Benchmark for D019 Ni3In

### Lattice constant a
| source | value | notes |
|---|---|---|
| PBEsol | 5.266 Å | calculated |
| r2SCAN | 5.288 Å | calculated |
| measured | 5.32 Å | Ni3Sn type |
| measured | 5.33 Å | DO19 |
| measured | 5.332 Å | γ, D0_19 |

### Debye temperature
| source | value | notes |
|---|---|---|
| MACE-MPA-0 (machine-learned potential) | 350.7 K | calculated |
| r2SCAN | 369.4 K | calculated |
| PBEsol | 370.2 K | calculated |
| measured | 297 K | single crystal, calorimetric, low-temperature specific heat |

### Lattice constant c
| source | value | notes |
|---|---|---|
| PBEsol | 4.165 Å | calculated |
| r2SCAN | 4.185 Å | calculated |
| measured | 4.24 Å | Ni3Sn type |
| measured | 4.25 Å | DO19 |
| measured | 4.234 Å | γ, D0_19 |